Within RPBE, HfFe₅Sn₂Ge₂ in Cm is found to have a net magnetic moment of 0.8 μB per atom.
CaHfO₂I₂ in P4mm (at 2 GPa) was studied in HSE06@PBE, where its calculated smallest direct gap equals 3.368 eV.
Within DFT (PBE), FeS₂ in Pnnm (on the lattice of FeSe2) is found to have a calculated band gap of 0.4 eV.
Within MACE-MPA-0 (machine-learned potential), AuAl in Fd3̄m is found to have a volume of 17 Å³ per atom.
BaSrZr₂O₆ in P4/mmm was studied in DFT (PBEsol), where its lattice constant a equals 4.162 Å, its lattice constant c equals 8.322 Å, its density equals 5.798 g/cm³ and its mean distance to the nearest neighbour equals 2.244 Å.
Within DFT (PBEsol), Rb₂TeCl₃Br₃ in R3m is found to have a lattice constant a of 7.443 Å, a lattice constant c of 18.06 Å, a density of 3.706 g/cm³, a mean distance to the nearest neighbour of 2.849 Å, a shortest distance from Cl to its first shell of neighbours of 2.546 Å and a longest distance from Cl to its first shell of neighbours of 2.546 Å.
K₂PtF₆ in P3̄m1 was studied in r2SCAN meta-GGA, where its formation energy equals -2.4 eV per atom. Experimentally, it has a formation enthalpy of -2055 kJ/mol (at 298 K, by solution calorimetry).
MgZn₂O₃ in P3m1 (at 16 GPa) was studied in DFT (PBEsol) (remark: without LO-TO splitting), where its highest zone-center phonon frequency equals 657 cm⁻¹.
Within PBE+D3(BJ), NbMoSe2S2 in P-6m2 is found to have a volume of 19 Å³ per atom.
Within DFT (PBE), Sr3HfTi2O9 in P4/mmm (remark: doubtful) is found to have a hole mass (harmonic mean over directions) of 1.882 m_e.
Cd₃HgTe₄ in P3m1 was studied in PET-OMAD-S+D3(BJ) (machine-learned potential), where its volume equals 33 Å³ per atom.
Within DFT (PBEsol), Cs₂NaInI₆ in P4/mmm is found to have a volume of 43 Å³ per atom.